How well do first-principles methods describe Ho(OH)3 (P63/m)?

Density
- calculated, r2SCAN: 6.08 g/cm³
- calculated, PBEsol: 6.121 g/cm³
- experiment: 6.02 g/cm³

Volume
- calculated, PBEsol: 8.369 Å³/atom
- calculated, PET-OMat-S (machine-learned potential): 8.663 Å³/atom
- calculated, r2SCAN: 8.43 Å³/atom
- experiment: 8.63 Å³/atom (diffraction)